Computed values

Task: estimate the r2SCAN result for silver orthotellurate (R3̄) (300 K).
Answer: lattice thermal conductivity 1.2 W/(m K), kL (no isotope scattering) 1.2 W/(m K), lattice thermal conductivity including grain-boundary scattering (100 nm grains) 1.1 W/(m K), lattice thermal diffusivity 0.48 mm²/s, CV per unit volume 2.46 MJ/(m³ K) and mode-heat-capacity-weighted average anharmonic linewidth as a percentage of frequency 7.0

Q: What does r2SCAN give for AlNbO4 (P2/c) (at 300 K)?
A: The a-axis lattice thermal conductivity is 11 W/(m K), the κL along b is 6.8 W/(m K) and the κL,c is 12 W/(m K).
As measured, AlNbO4 (C2/m) has a thermal conductivity of 2 W/(m K) (polycrystal, 90.6% dense, 298 K, laser flash with DSC heat capacity).